[DFT-LDA] trigonal cobalt disilicide (P3̄m1): V/N = 11.7 A^3/atom; vs measured: CoSi2 (Fm-3m): volume 12.87 Å³/atom (diffraction)
[r²SCAN+D4] cubic thorium hexaboride (Pm3̄m), (311)-oriented surface, t_film = 6.2 Å: N(E) within ~0.2 eV of E_F = 0.280 states/eV per atom
[PBE0@PBE] cubic Al₄Sb₃As (P4̄3m), neutral Oᵢ center, 32 atoms per supercell: theoretical largest energy gap near the Fermi level = 2.027 eV, theoretical E_gap (HOMO-LUMO) = 2.027 eV
[rSCAN] trigonal CuAl₃ (P3̄m1), (101̄0)-oriented surface, t_film = 9.7 Å (remark: doubtful: it includes the strain energy of another functional's geometry): surface energy γ = 0.62 J m-2